Simulation summary

Task: estimate the LDA result for antifluorite Li2O.
Answer: bulk modulus K 94 GPa
As measured, it has a bulk modulus of 82 GPa (300 K, from elastic constants by inelastic neutron scattering).

Q: What does PET-MAD-S 1.6 (machine-learned potential) give for In3Ga2N5 (C2/m)?
A: The bulk modulus K is 206 GPa.